Calculated properties

- SrCuGe [P-6m2, No. 187], substitutional lithium on the copper site (LiCu), substituted fraction x = 1/8: DFT-PBEsol density of states within about 0.4 eV of the Fermi level 0.591 states/eV per atom
- Y3Co(001) [Pnma, No. 62], 15.4 Å thick film: BEEF-vdW density of states within about 0.2 eV of the Fermi level 1.350 states/eV per atom
- Mo2Re2S5Te3 [Pm, No. 6], substitutional arsenic on the sulfur site (AsS) (site 4 of 5), substituted fraction x = 1/10: r2SCAN+rVV10 lattice constant a 5.690 Å, lattice constant b 3.268 Å, lattice constant c 13.33 Å, mean distance from the doped site to its 3 nearest neighbours 2.547 Å, change in volume per atom 0.307 %
- VSnS2Se2 [P2/m, No. 10], nanosheet, 1 ML: rev-vdW-DF2 net moment 0.2 μB per atom
- Y2CuZnAs2O2 [P-4m2], neutral As vacancy, 32-atom cell: DFT-r2SCAN mean outward shift of the defect site's first shell of neighbours -0.132 Å, largest shift of a host atom 0.256 Å
- Pd5Ag2(110) [C2/c, No. 15], 9.0 Å thick film: HISS work function 4.7 eV
- NbMoAl2 [P4mm]: DFT-HSE06 volume 16 Å³ per atom
- Cs2TaBr6 [Fm-3m, No. 225], neutral interstitial tantalum (Ta_{i}), 36-atom supercell, elemental reference states: DFT-r2SCAN defect formation energy 2.7 eV
- Zr4NbC5 [R-3m, No. 166], neutral carbon monovacancy (VC) (site 2 of 3), 30-atom supercell, elemental reference states: DFT-r2SCAN defect formation energy 1.2 eV
- Mn3Co2, (001) film, about 9 Å thick ({11-21} on the underlying hexagonal axes), with Fe for the outermost Co: BEEF-vdW (remark: doubtful) calculated band gap 0.0 eV
- AgSe2NbO7 [Cmcm, No. 63], substitutional aluminum on the selenium site (AlSe), substituted fraction x = 1/8: r2SCAN+rVV10 net spin moment of the cell 1 μB, largest spin moment on one atom 0.332 μB
- Co2Mn3O8 [C2/m, No. 12], neutral manganese antisite on the cobalt site (MnCo), calculated in a cell of 26 atoms: DFT-PBEsol (remark: doubtful: the moment doesn't fit the electron count, so bands are partly filled on this k-mesh) density of states within about 0.4 eV of the Fermi level 0.433 states/eV per atom, spin polarisation near the Fermi level 25.82 %, net spin moment of the cell 4.191 μB, largest spin moment on one atom 3.327 μB
- Ir2InO6 [P-31m, No. 162]: DFT-r2SCAN (remark: doubtful: the cell's symmetry or starting geometry may have kept it from a lower structure) energy of formation -1.0 eV per atom
- Pt2Se3Te [P3m1, No. 156], neutral tellurium antisite on the platinum site (TePt) (site 4 of 4), calculated in a cell of 36 atoms: rVV10 (remark: doubtful: the average over energy may be far from the value at the Fermi level itself, and can even change the other way) density of states within about 0.4 eV of the Fermi level 0.365 states/eV per atom
- SnGe [R-3m, No. 166], substitutional aluminum on the tin site (AlSn) (next to 4 Ge), substituted fraction x = 1/16: DFT-PBEsol density of states within about 0.4 eV of the Fermi level 0.129 states/eV per atom
- Zr2AgS4 [Fd-3m, No. 227], substitutional nitrogen on the sulfur site (NS), substituted fraction x = 1/32: HISS density of states within about 0.4 eV of the Fermi level 0.297 states/eV per atom
- YCuSnS3 [Ama2, No. 40]: optB88-vdW energy of formation -1.3 eV per atom
- CoGe [Pnma], (100) surface, 13.4 Å film: DFT-HSE06 (remark: doubtful: it includes the strain energy of another functional's geometry) surface energy 0.0 J/m²
- molybdic oxide-II, substitutional phosphorus on the molybdenum site (PMo), substituted fraction x = 1/8: r2SCAN+rVV10 net spin moment of the cell 1 μB, largest spin moment on one atom 0.610 μB
- D022 VPd3(100) [I4/mmm, No. 139], 5.7 Å thick film: PET-OMat-S (machine-learned potential) (remark: not the ground state) surface energy 1.8 J/m²
- Sc3Ta2NbC6, (010)-cut slab, ~14 Å slab cut parallel to {11-20} of the hexagonal parent structure, with Zr occupying the outermost Sc sites: DFT-PBEsol density of states within about 0.2 eV of the Fermi level 0.295 states/eV per atom
- La5PSb4 [I4/mmm], neutral Sb vacancy (site 2 of 2), 30-atom cell, from the pure elements: DFT (LDA) (remark: doubtful: it includes the strain energy of another functional's geometry) defect formation energy 3.3 eV
- Cd4Au4In3Sn [P-43m, No. 215]: DFT-r2SCAN density of states within about 0.4 eV of the Fermi level 0.328 states/eV per atom
- SnPt2STe4Se [Cm]: optB88-vdW (remark: doubtful: it includes the strain energy of another functional's geometry) energy of mixing from SnPt2SSe5 and SnPt2STe5 in the Cm structure -1.813 meV/atom
- AuAl(0001) [P63/mcm, No. 193], 4.8 Å thick film: DFT-PBEsol calculated band gap 0.0 eV [experiment: bulk AuAl (monoclinic B31, P21/m): band gap 0 eV (metallic, no gap)]
- PtCd2Ag2 [Cm, No. 8]: DFT-PBEsol density of states within about 0.4 eV of the Fermi level 0.315 states/eV per atom, energy of mixing from PtAg4 and PtCd4 in the I4/m structure -62.07 meV/atom
- In7N2P3As2 [Cm]: MACE-MPA-0 (machine-learned potential) shear modulus (Hill average) 26.96 GPa, Young's modulus (Hill average) 71.60 GPa, Poisson's ratio (Hill average) 0.328, Vickers hardness (empirical estimate) 4.072 GPa
- vanadium(IV) oxide (VO2) [P-1, No. 2]: DFT-r2SCAN volume 12 Å³ per atom [experiment: VO2 (P21/c): volume 9.79 Å³/atom (diffraction)]
- tungsten telluride (WTe2) [Pnma, No. 62]: OFR2 (remark: doubtful: it includes the strain energy of another functional's geometry) energy of formation -0.1 eV per atom [experiment: WTe2 (Pmn21): formation enthalpy -38 kJ/mol (single crystal, 298.15 K, fluorine combustion calorimetry)]
- MgScCu2, (10-10)-cut slab, film thickness ~11 Å, plane indexed on the ordered lattice, Pd replacing the outermost Cu atoms: DFT-HSE06 work function 3.6 eV
- CdHgZn4S6 [P3m1, No. 156], neutral sulfur monovacancy (VS) (site 1 of 6), calculated in a cell of 36 atoms: sX-LDA calculated widest gap near the Fermi level 2.133 eV, calculated gap between filled and empty levels 2.133 eV
- PbSnS2 [P1, No. 1]: DFT-HSE06 (remark: doubtful: this method may have relaxed the cell to another structure than the given one) calculated widest gap near the Fermi level 0.465 eV, calculated gap between filled and empty levels 0.465 eV [experiment: PbSnS2 (Pnma): optical gap 1.05 eV]